Computed values

Formula & Space group & Functional & Remark & Theoretical smallest direct gap [eV] & observed \\
\hline
orthorhombic ordered CuIn0.5Ga0.5SeS & Fmm2, orthorhombic & vdW-DF-C09 & doubtful: the gap is so narrow that the bands may be crossed or inverted & 0.141 & CuIn0.5Ga0.5SeS (alloy, I-42d): band gap 1.56 eV (nanostructure, 295 K, optical absorption) \\
AgAlO2 & I-42d & LDA (VWN) & - & 0.869 & - \\